DFT results

vdW-DF-C09 run on trigonal MnIr3Al2 [P-3m1], at a pressure of 5 GPa finished: magnetic moment = 0.67 Bohr magnetons per atom
HSEsol run on trigonal Hf2VS4Te2 [P3m1] finished: magnetic moment = 0.17 Bohr magnetons per atom
DFT-LDA run on rhombohedral Ca2Co3Zn [R-3m] finished: magnetic moment = 0.50 Bohr magnetons per atom
r2SCANh run on tetragonal Cs2MnF5 [P4/mmm] (remark: not the ground state) finished: magnetic moment = 0.50 Bohr magnetons per atom
WC run on Heusler HfCo2Sn [Fm-3m] finished: magnetic moment = 0.50 Bohr magnetons per atom; vs experiment: saturation moment per atom 0.3875 μB
DFT (r2SCAN) run on tetragonal VSnO4 [I41md], ↑↓↑↓ spin order finished: magnetic moment = 0.00 Bohr magnetons per atom
HISS run on cubic Ba2CePuO6 [Fm-3m] finished: magnetic moment = 0.40 Bohr magnetons per atom
HISS run on tetragonal Zn7CuO8 [P4/mmm] finished: magnetic moment = 0.06 Bohr magnetons per atom
optPBE-vdW run on RuInF6 [R-3m] (remark: not the ground state) finished: magnetic moment = 0.37 Bohr magnetons per atom
r2SCANh run on MgCrF5 [C2/c], spins up-up-down-down finished: magnetic moment = 0.00 Bohr magnetons per atom
PBEsol+U+SOC run on monoclinic C4H12CuN2O4 [P21/c], at a pressure of 1 GPa finished: magnetic moment = 0.04 Bohr magnetons per atom
DFT (r2SCAN) run on tetragonal YMnCoGe2 [I-4m2] finished: magnetic moment = 0.72 Bohr magnetons per atom